Computed values

We ran r2SCAN+rVV10 on Cd2AsBr (space group I-42d) and found that its calculated band gap is 0.93 eV.
When SbAsSe3 (space group Pnma) is calculated with G0W0 with spin-orbit coupling, the calculated band gap is 0.83 eV.
When Sb₄O₅Br₂ (space group P2₁/c) is calculated with r2SCAN+rVV10, the calculated band gap is 2.59 eV. In the lab, it shows a band gap of 3.4 eV (powder, UV-vis absorption edge).
When Ti5Sb (space group Cmmm) is calculated with r2SCAN, the calculated band gap is 0.00 eV.
When Na₂LiRhH₄ (space group I4/mmm) is calculated with r2SCAN, the calculated band gap is 0.42 eV.
When hexagonal MnInO₃ (space group P6₃cm) is calculated with r2SCAN+U, the calculated band gap is 1.18 eV.
When Pr₁₇Dy₆SbO₃₆ (space group P1) is calculated with HSE06 (remark: 4f levels left out), the calculated band gap is 4.40 eV.
We ran DD-r2SCANH with spin-orbit coupling on anti-Ruddlesden-Popper Sr4P2O (space group I4/mmm) and found that its calculated band gap is 2.31 eV.